Calculations on rock-salt VO [Fm-3m, #225] with DFT (LDA) yield an energy of formation of -1.9 eV per atom. In experiments on it, the formation enthalpy is -431.8 kJ/mol (face-centred cubic, 298 K). With vdW-DF-cx, we obtain for Pd3Pb [Pm-3m] an energy of formation of -0.3 eV per atom. In the lab, it shows a formation enthalpy of -118 kJ/mol, or -0.307 eV per atom (give or take 0.032, by direct synthesis calorimetry). With rVV10, we obtain for orthorhombic TiOCl [Pmmn, #59] an energy of formation of -2.5 eV per atom. Measurements on it find a formation enthalpy of -761.5 kJ/mol (FeOCl type, 298 K). With vdW-DF3-opt2, we obtain for cubic Mn3Al2Si3O12 [Ia-3d, #230] an energy of formation of -2.6 eV per atom. Experiment gives it a formation enthalpy of -5695 kJ/mol (polycrystal). Calculations on LuN [Fm-3m] with r²SCAN0 yield an energy of formation of -2.1 eV per atom. In experiments on LuN (Fm-3m), the formation enthalpy is -72.2 kcal/mol (NaCl type). Calculations on δ-NbNi3 with vdW-DF3-opt2 yield an energy of formation of -0.3 eV per atom. Measurements on NbNi3 (Pmmn) find a formation enthalpy of -130 kJ/mol (give or take 0.049, by calorimetry). Calculations on zircon-type ScPO4 with DFT (LDA) yield an energy of formation of -3.3 eV per atom. With vdW-DF-cx, we obtain for NaCl-type LaSb an energy of formation of -1.3 eV per atom. Experiment gives LaSb (Fm-3m) a formation enthalpy of -70.8 kcal/mol, or -1.54 eV/atom (NaCl type). Calculations on natrotantite (Na2Ta4O11) with DFT-PBEsol yield an energy of formation of -2.8 eV per atom. With BEEF-vdW, with its ensemble's spread, we obtain for cubic Co2TiSi [Fm-3m, #225] an energy of formation of -0.6 eV per atom. As measured, it has a formation enthalpy of -245 kJ/mol (give or take 0.018, at 298 K, by direct synthesis calorimetry). With vdW-DF2, we obtain for chalcanthite (CuSO4·5H2O) an energy of formation of -1.0 eV per atom. Experimentally, it has a formation enthalpy of -1.125 eV/atom (triclinic). With SCAN, we obtain for tetragonal UAs2 [P4/nmm, #129] an energy of formation of -0.6 eV per atom. As measured, it has a formation enthalpy of -251 kJ/mol (298 K). With DFT-PBEsol, we obtain for monoclinic Li2In2GeS6 [Cc, #9] an energy of formation of -0.8 eV per atom. Calculations on NaVSi2O6 [C2/c] with HSEsol yield an energy of formation of -2.8 eV per atom. Calculations on tetragonal CuInTe2 [I-42d, #122] with optB86b-vdW yield an energy of formation of -0.2 eV per atom. In experiments on it, the formation enthalpy is -107.1 kJ/mol, or -0.2775 eV/atom. Calculations on CsOH [Cmc21] with r²SCAN+D3 yield an energy of formation of -1.5 eV per atom. Measurements on CsOH (Cmcm) find a formation enthalpy of -100.2 kcal/mol (298 K).